{"compound": "Li₂FeNi₃O₈", "space_group": "R3̄m", "method": "MACE-MPA-0 (machine-learned potential)", "volume [Å³/atom]": 10}
{"compound": "NiAuPd₂In₂", "space_group": "P3m1", "method": "WC", "volume [Å³/atom]": 16}
{"compound": "orthorhombic MgSiN₂", "space_group": "Pna2₁", "system": "+2% biaxial strain in the (010) plane", "method": "MACE-MPA-0 (machine-learned potential)", "volume [Å³/atom]": 11}
{"compound": "VWGe₂Si₂", "space_group": "P4/mmm", "system": "-1% biaxial strain in the (001) plane", "method": "optB86b-vdW", "volume [Å³/atom]": 14}
{"compound": "HfSi2O6", "space_group": "C222", "system": "-2% uniaxial strain along [010]", "method": "MACE-MPA-0+D3(BJ) (machine-learned potential)", "volume [Å³/atom]": 17}
{"compound": "LuTl₃", "space_group": "Pm3̄m", "method": "PBE", "volume [Å³/atom]": 27, "measured": "volume 24.94 Å³/atom (diffraction)"}
{"compound": "Ge₁₃Si", "space_group": "R3m", "method": "Tersoff (force field)", "volume [Å³/atom]": 22}
{"compound": "Cd₂MnO₄", "space_group": "Fmmm", "system": "at 2.5 GPa", "method": "PBEsol", "volume [Å³/atom]": 11}
{"compound": "PbHgZn₂Te₄", "space_group": "Cm", "method": "PET-OMat-S (machine-learned potential)", "volume [Å³/atom]": 34}
{"compound": "TaHfC₂", "space_group": "P4/mmm", "system": "at 5 GPa", "method": "PBEsol", "volume [Å³/atom]": 11}
{"compound": "MgZnO₂", "space_group": "P3m1", "system": "+2% biaxial strain in the (0001) plane", "method": "PBE+D3", "volume [Å³/atom]": 12}
{"compound": "TiTa₂Si₆", "space_group": "C222", "system": "-3% uniaxial strain along [010]", "method": "PET-MAD-S 1.6 (machine-learned potential)", "volume [Å³/atom]": 14}
{"compound": "Ge₅SiN₈", "space_group": "F4̄3m", "system": "-1% biaxial strain in the (001) plane", "method": "PET-OMat-S (machine-learned potential)", "volume [Å³/atom]": 10}
{"compound": "Cu₂ScPd", "space_group": "P4/mmm", "method": "PBEsol", "volume [Å³/atom]": 14}
{"compound": "Cs₂YAgCl₆", "space_group": "Fm3̄m", "system": "-2% biaxial strain in the (001) plane", "method": "PBEsol", "volume [Å³/atom]": 29}
{"compound": "SmH3O3", "space_group": "P63/m", "method": "PBE", "volume [Å³/atom]": 9}
{"compound": "BaFCl", "space_group": "F4̄3m", "method": "LDA", "volume [Å³/atom]": 26, "measured": "BaFCl (P4/nmm): volume 23.56 Å³/atom (diffraction)"}
{"compound": "alpha-cristobalite SiO₂", "space_group": "P4₁2₁2", "method": "MACE-MPA-0 (machine-learned potential)", "volume [Å³/atom]": 16, "measured": "volume 14.40 Å³/atom (338 K, diffraction)"}
{"compound": "GeSc₂Te₄", "space_group": "I4̄m2", "method": "rev-vdW-DF2", "volume [Å³/atom]": 29}
{"compound": "LiCuCl₂", "space_group": "P4/mmm", "method": "PET-OMat-S (machine-learned potential)", "volume [Å³/atom]": 17}
{"compound": "MgZn₅O₆", "space_group": "Cm", "system": "-0.75% biaxial strain in the (001) plane", "method": "PBEsol", "volume [Å³/atom]": 12}
{"compound": "HfZr₂TiO₈", "space_group": "Amm2", "system": "at 4 GPa", "method": "MACE-MPA-0 (machine-learned potential)", "volume [Å³/atom]": 11}
{"compound": "MgScSe2I", "space_group": "I-4m2", "method": "PET-OMAD-S+D3(BJ) (machine-learned potential)", "volume [Å³/atom]": 28}
{"compound": "Pb2TiMnO6", "space_group": "P4/mmm", "method": "LDA", "volume [Å³/atom]": 11}
{"compound": "MgGeSi₂O₇", "space_group": "C2", "method": "r2SCAN+D3(BJ)", "volume [Å³/atom]": 10}
{"compound": "Na₄SSe", "space_group": "P4/mmm", "system": "+2% biaxial strain in the (001) plane", "method": "PBEsol", "volume [Å³/atom]": 25}
{"compound": "CsCl-type LaHg", "space_group": "Pm3̄m", "method": "PBE", "volume [Å³/atom]": 30, "measured": "volume 28.85 Å³/atom (diffraction)"}
{"compound": "IrSi", "space_group": "F4̄3m", "system": "at 12 GPa", "method": "PBEsol", "volume [Å³/atom]": 17, "measured": "IrSi (Pnma) at ambient pressure: volume 13.99 Å³/atom (diffraction)"}
{"compound": "wurtzite BP", "system": "+0.5% biaxial strain in the (0001) plane", "method": "PET-OMat-S (machine-learned potential)", "volume [Å³/atom]": 12, "measured": "unstrained BP (F-43m): volume 11.68 Å³/atom (diffraction)"}
{"compound": "TiNiSi₂", "space_group": "P4/mmm", "method": "PBE", "volume [Å³/atom]": 13}
{"compound": "SnWO5", "space_group": "Pmc21", "system": "-1% uniaxial strain along [001]", "method": "PBEsol", "volume [Å³/atom]": 16}
{"compound": "Ga₅As₄Sb", "space_group": "R3m", "method": "PET-OMat-S (machine-learned potential)", "volume [Å³/atom]": 25}